Computed values

| compound | symmetry | theory | V/N [Å^3/atom] | observed |
|---|---|---|---|---|
| LiMgZr<sub>2</sub>Pd<sub>2</sub> | P4mm, No. 99 | r2SCAN meta-GGA | 17.9 | - |
| SnMo<sub>6</sub>S<sub>8</sub> Chevrel phase | - | r2SCAN meta-GGA | 18.9 | volume 18.54 Å³/atom (diffraction) |
| ordered Ge<sub>0.125</sub>Si<sub>0.875</sub>O<sub>2</sub> | P3<sub>1</sub>21, No. 152 | r2SCAN meta-GGA | 12.7 | - |
| Li<sub>2</sub>HfO<sub>3</sub> | C2/c, No. 15 | HSE06 hybrid DFT | 10.0 | - |
| In27Bi25O | P1 | r2SCAN+rVV10 | 30.1 | - |
| HoOs<sub>2</sub>B<sub>2</sub> | Fddd, No. 70 | r2SCAN meta-GGA | 14.4 | - |
| Cd5O2(PO4)2 | P21/c | r2SCAN+rVV10 | 12.4 | - |
| ordered Cd<sub>0.25</sub>Zn<sub>0.75</sub>Te | I-42m, No. 121 | r2SCAN+rVV10 | 29.6 | - |
| Ta4WGe3 | I4/mcm | r2SCAN meta-GGA | 16.1 | - |
| Lu<sub>2</sub>Pd | I4/mmm, No. 139 | r2SCAN+rVV10 | 22.6 | - |
| Th3Mg4Sn2As8 | R-3m | r2SCAN+rVV10 | 24.3 | - |
| Na2SiO3 | P63mc | r2SCAN meta-GGA | 13.2 | Na2SiO3 (Cmc21): volume 12.58 Å³/atom (diffraction) |
| Y<sub>2</sub>Se<sub>2</sub>S | Pnma, No. 62 | r2SCAN+rVV10 | 23.3 | - |
| K2SeS4 | C2 | HSE06+D3 | 29.7 | - |
| double perovskite La<sub>2</sub>CuRhO<sub>6</sub> | - | r2SCANh | 12.1 | - |
| InAl2P3 | Cmc21 | r2SCAN+rVV10 | 21.9 | - |
| LiCuBeAl<sub>2</sub>S<sub>5</sub> | P2<sub>1</sub>, No. 4 | r2SCAN meta-GGA | 18.0 | - |
| La<sub>2</sub>O<sub>2</sub>(O<sub>2</sub>) | P2<sub>1</sub>/c, No. 14 | r2SCAN meta-GGA | 15.4 | - |
| BaLa<sub>3</sub>Sb<sub>2</sub> | P4/nmm, No. 129 | r2SCAN+rVV10 | 35.0 | - |
| In | I4/mmm, No. 139 | r2SCAN meta-GGA | 26.4 | volume 26.14 Å³/atom (diffraction) |
| SbB<sub>3</sub>Se<sub>6</sub> | P-1, No. 2 | r2SCAN+rVV10 | 27.1 | - |
| NdMg<sub>3</sub> | Fm-3m, No. 225 | r2SCAN meta-GGA | 25.4 | volume 25.23 Å³/atom (diffraction) |
| In<sub>2</sub>WO<sub>6</sub> | P321, No. 150 | HSE06 hybrid DFT | 12.2 | - |
| La<sub>2</sub>Ni<sub>2</sub>S | R-3m, No. 166 | r2SCAN meta-GGA | 22.1 | - |